wolframite-type indium tantalate, uniaxial strain ε = -1% along [010]
functional: HSE
theoretical E_gap: 5.32 eV

MoGeO2 (R-3m, No. 166)
functional: HSE
theoretical E_gap: 0.00 eV

BaZnAsI (R-3m)
functional: HSE06+D3
theoretical E_gap: 1.04 eV

SrAl2O4 (strontium aluminate) (C2, No. 5)
functional: MS-B86bl
theoretical E_gap: 4.61 eV
expt.: SrAl2O4 (P21): optical gap 6.5 eV (onset of fundamental absorption in VUV spectra)